Calculated properties

Calculations on A-gadolinia with MACE-MPA-0 (machine-learned potential) yield a volume of 14.4 Å³ per atom. Experimentally, Gd2O3 (Ia-3) has a volume of 15.80 Å³/atom (293 K, diffraction). With r2SCAN+D3(BJ), we obtain for CsSnI2Br perovskite (space group #123) a volume of 44.7 Å³ per atom. With DFT-PBEsol, we obtain for niobium molybdenum nitride (NbMoN2) (space group #164) (under biaxial strain of +1.5% in the (0001) plane) a volume of 10.3 Å³ per atom. With DFT-PBEsol, we obtain for Sc6VTe2 (space group P-62m) a volume of 21.9 Å³ per atom. Calculations on intermetallic LiSc2Ga2 (space group #127) with DFT-r2SCAN yield a volume of 19.2 Å³ per atom. Calculations on 4H-tin disulfide with PBE+D3(BJ) yield a volume of 22.6 Å³ per atom. Calculations on Cd4Hg2S5Te (space group #156) with DFT-PBE yield a volume of 27.8 Å³ per atom. With DFT-PBE, we obtain for InGaAl2P4 (space group P-4m2) a volume of 22.1 Å³ per atom. Calculations on HfTe2 (space group Fd-3m) with DFT (LDA) yield a volume of 28.6 Å³ per atom. Calculations on LuYTa2O8 (space group P2) with DFT-PBE yield a volume of 12.4 Å³ per atom. With DFT-r2SCAN, we obtain for ordered Sn0.5Ge0.25Si0.25O2 (space group #1) a volume of 10.2 Å³ per atom. With DFT (LDA), we obtain for S (space group P3121) (remark: doubtful: it relaxed to a cell whose proportions differ from the given one's by over 8%) a volume of 20.7 Å³ per atom. As measured, S (Fddd) has a volume of 25.76 Å³/atom (298 K, diffraction). With vdW-DF-cx, we obtain for hcp Ru (space group P63/mmc) (at 8 GPa) a volume of 13.1 Å³ per atom. Experimentally, Ru (P63/mmc) at ambient pressure has a volume of 13.57 Å³/atom (diffraction). With GFN1-xTB (tight binding), we obtain for ordered NbS1.5Se0.5 (space group #164) (P-3m1-type order, 20% pairs of dissimilar atoms) a volume of 16.5 Å³ per atom. Calculations on WC-type tungsten mononitride with LAK yield a volume of 10.3 Å³ per atom. Experimentally, it has a volume of 10.23 Å³/atom (diffraction). With DFT-PBE, we obtain for SnGeTe2 (space group Cm) (+0.75% biaxial strain in the (001) plane) a volume of 31.3 Å³ per atom.